Calculated properties

Within DFT-r2SCAN, MnNi4Pd2Pt (P4mm, No. 99) is found to have an atomic volume of 12.8 Å³/atom.
ClCs2I5Sn (I4mm, No. 107) was studied in revPBE, where its atomic volume equals 53.5 Å³/atom.
Within DFT-PBEsol, AlTc2 (I4/mmm, No. 139) (uniaxially strained by -1.5% along [001]) is found to have an atomic volume of 13.7 Å³/atom.
Ga3InSe2Te2 (P3m1, No. 156) (biaxially strained by +2% in the (0001) plane) was studied in PBE+D3(BJ), where its atomic volume equals 29.0 Å³/atom.
Within PET-OMat-S (machine-learned potential), B4Fe5Mn2Ni (Pm, No. 6) is found to have an atomic volume of 9.0 Å³/atom.
rock-salt NaCl (Fm-3m) was studied in PET-OMat-S (machine-learned potential), where its atomic volume equals 23.1 Å³/atom. When it is measured, the volume is 22.43 Å³/atom (298 K, diffraction).
Within GFN1-xTB (tight binding), Al8P3As5 (Pm) (-3.6% uniaxial strain along [001]) is found to have an atomic volume of 21.1 Å³/atom.
Within DFT-PBEsol, Ge2SSe3Sn2 (R-3m, No. 166) (biaxially strained by +2.4% in the (0001) plane) is found to have an atomic volume of 23.6 Å³/atom.
Within SevenNet-l3i5 (machine-learned potential), CoCu3Pt3 (Imm2, No. 44) (biaxially strained by +0.75% in the (001) plane) is found to have an atomic volume of 13.6 Å³/atom.
Within PET-OMAD-S (machine-learned potential), AlIn2P3 (I-4m2, No. 119) is found to have an atomic volume of 23.6 Å³/atom.
cubic perovskite BiAlO3 (Pm-3m) (started as R-3m) was studied in DFT-PBEsol, where its atomic volume equals 10.6 Å³/atom.
Within DFT-r2SCAN, WN (P63/mmc) is found to have an atomic volume of 10.1 Å³/atom. In the lab, WN (P-6m2) shows a volume of 10.23 Å³/atom (diffraction).
Within DFT-PBEsol, C2Ge2Si3Sn (Pmm2, No. 25) (biaxially strained by -2.4% in the (100) plane) is found to have an atomic volume of 15.9 Å³/atom.
TiSiO4 (P-6m2) (+1% uniaxial strain along [1-100]) was studied in DFT (LDA), where its atomic volume equals 20.1 Å³/atom.
Within PET-OMat-S (machine-learned potential), LiBiS2 (R-3m) is found to have an atomic volume of 21.7 Å³/atom.
GeMn4Ni (P4/mcc, No. 124) was studied in DFT-PBE, where its atomic volume equals 13.4 Å³/atom.
CdS2Zn (P3m1, No. 156) (uniaxially strained by +2% along [11-20]) was studied in Stillinger-Weber (force field), where its atomic volume equals 22.4 Å³/atom.
Au2F6Mn2O (Fd-3m, No. 227) was studied in PBE+U, where its atomic volume equals 14.0 Å³/atom.
MoTaTiW (Cmm2, No. 35) (biaxially strained by +0.8% in the (010) plane) was studied in DFT-PBE, where its atomic volume equals 16.6 Å³/atom.
Within DFT-PBE, PbSi9 (R3m, No. 160) (at 2 GPa) is found to have an atomic volume of 21.5 Å³/atom.
Ag2Se (Fm-3m, No. 225) (biaxially strained by -1.2% in the (001) plane) was studied in PET-OMAD-S (machine-learned potential), where its atomic volume equals 20.7 Å³/atom. Measurements on unstrained Ag2Se (P212121) find a volume of 19.86 Å³/atom (290 K, diffraction).
Within GFN1-xTB (tight binding), Pb3Se4Sn (Pm-3m, No. 221) is found to have an atomic volume of 25.0 Å³/atom.
Within PET-OMat-S+D3(BJ) (machine-learned potential), Sb2Te3 (R-3m, No. 166) (uniaxially strained by +1.5% along [11-20]) is found to have an atomic volume of 32.0 Å³/atom. Measurements on unstrained Sb2Te3 (R-3m) find a volume of 31.97 Å³/atom (302 K, diffraction).
AlAs2B (R3m, No. 160) was studied in DFT-PBEsol, where its atomic volume equals 18.1 Å³/atom.